When Ga4Si (I4/m) is calculated with MACE-MPA-0 (machine-learned potential) (remark: doubtful: it relaxed to a cell whose proportions differ from the given one's by over 8%), the ΔEf is 0.1 eV atom⁻¹.
When monoclinic Ti6Zr3CN2 (No. 12) is calculated with PET-OMat-S (machine-learned potential), the ΔEf is -0.8 eV atom⁻¹.
When tetragonal CoZr2 (No. 140) is calculated with MACE-MPA-0 (machine-learned potential), the ΔEf is -0.3 eV atom⁻¹. When CoZr2 (I4/mcm) is measured, the formation enthalpy is -79.3 kJ/mol (by direct synthesis calorimetry).
When cubic Li2KP (No. 225) is calculated with LDA (remark: doubtful: it includes the strain energy of another functional's geometry), the ΔEf is -0.5 eV atom⁻¹.
We ran rVV10 on triclinic ordered AlTeBr0.25Cl0.25I0.5 (No. 1) and found that its ΔEf is -0.8 eV atom⁻¹.
When tetragonal NiPdHf (No. 107) is calculated with PET-OMat-S (machine-learned potential), the ΔEf is -0.6 eV atom⁻¹.
When monoclinic aluminum tantalate (No. 12) is calculated with r²SCAN, the ΔEf is -3.2 eV atom⁻¹.
When W3Cu (Immm) is calculated with PBEsol, the ΔEf is 0.3 eV atom⁻¹.
We ran rVV10 on cubic tin diselenide (No. 227) and found that its ΔEf is -0.3 eV atom⁻¹. In experiments on SnSe2 (P-3m1), the formation enthalpy is -124.7 kJ/mol (298 K).
When trigonal Ga2LaBaGe2 (No. 164) is calculated with r²SCAN+D3(BJ) (remark: doubtful: it includes the strain energy of another functional's geometry), the ΔEf is -0.8 eV atom⁻¹.
We ran r²SCAN on monoclinic ordered MoIn0.5Ga0.5O3 (No. 6) and found that its ΔEf is -1.7 eV atom⁻¹.
We ran PET-OMat-S (machine-learned potential) on hexagonal AlW2C (No. 194) and found that its ΔEf is 0.0 eV atom⁻¹.
We ran LDA on BaZnGa3 (I4mm) and found that its ΔEf is -0.4 eV atom⁻¹.
We ran PBEsol on orthorhombic PtRhIrTi (No. 47) and found that its ΔEf is -0.8 eV atom⁻¹.
We ran LDA+SOC on trigonal HfSSe (No. 164) (remark: doubtful: it includes the strain energy of another functional's geometry) and found that its ΔEf is -1.5 eV atom⁻¹.
When trigonal ordered Zn0.25Cd0.75As2 (No. 164) is calculated with PBEsol, the ΔEf is 0.1 eV atom⁻¹.